CsRbSnI6 in F-43m, +1.5% uniaxial strain along [111]; PBEsol; volume 43 Å³/atom
ScNi2F8 in I-42m, #121; PBE+U; volume 11 Å³/atom
Hf2Nb2VC5 in R3m; PET-MAD-S 1.6 (machine-learned potential); volume 11 Å³/atom
InGaO3 in R32, #155, +2.4% equibiaxial strain in (0001); PET-OMat-S (machine-learned potential); volume 12 Å³/atom; vs observed: unstrained InGaO3 (P63/mmc): volume 11.42 Å³/atom (diffraction)
TaNb4N5 in P-6m2, #187, +2.4% equibiaxial strain in (11-20); PBEsol; volume 11 Å³/atom
BaSrTiSnO6 in Pmmm, #47, 2.5 GPa; PBE; volume 13 Å³/atom
Nb3Mo3C4 in P4mm, at 2.5 GPa; PET-OMAD-S (machine-learned potential); volume 12 Å³/atom
stishovite (silicon dioxide) in P42/mnm, #136; LDA; volume 8 Å³/atom; vs observed: volume 7.77 Å³/atom (300 K, diffraction)
Pb5S4Se in I4/mmm, at 3 GPa; MACE-MPA-0 (machine-learned potential); volume 26 Å³/atom
Al2PAs in P3m1, #156, -1% [0001] uniaxial strain; PBEsol; volume 22 Å³/atom
SiCO4 in C2221, at 10 GPa; PBE; volume 9 Å³/atom
CaSrSn2O6 in P4/mmm, at 1.5 GPa; AM05; volume 13 Å³/atom
hcp elemental sodium; PET-MAD-S 1.6 (machine-learned potential); volume 38 Å³/atom; vs observed: volume 37.81 Å³/atom (5 K, diffraction)
InBPSb in R3m, #160; r²SCAN; volume 22 Å³/atom
NiAs-type molybdenum mononitride in P63/mmc, #194, +0.75% equibiaxial strain in (10-10); SevenNet-l3i5 (machine-learned potential); volume 10 Å³/atom; vs observed: unstrained MoN (P63mc): volume 10.01 Å³/atom (diffraction)
A15 Nb3Ga; PET-MAD-S 1.6 (machine-learned potential); volume 17 Å³/atom; vs observed: volume 17.21 Å³/atom (diffraction)
InAlO3 in Pm-3m, #221; AM05; volume 10 Å³/atom
YSc2AlN4 in Fmmm, #69; PET-OMat-S (machine-learned potential); volume 12 Å³/atom
TiTaSiGe in Pmmm; PET-OMat-S (machine-learned potential); volume 16 Å³/atom
WC-type vanadium mononitride; PBE; volume 9 Å³/atom; vs observed: VN (Fm-3m): volume 8.77 Å³/atom (diffraction)
Mg3ZnS3Se in Pmm2, -3% biaxial strain in the (001) plane; WC; volume 22 Å³/atom
Ge5Sn in R32, #155; PW91; volume 21 Å³/atom
ZrTi3N4 in C2/m, #12; PBE; volume 10 Å³/atom
In2GaAlO6 in Cm, #8; MACE-MPA-0 (machine-learned potential); volume 12 Å³/atom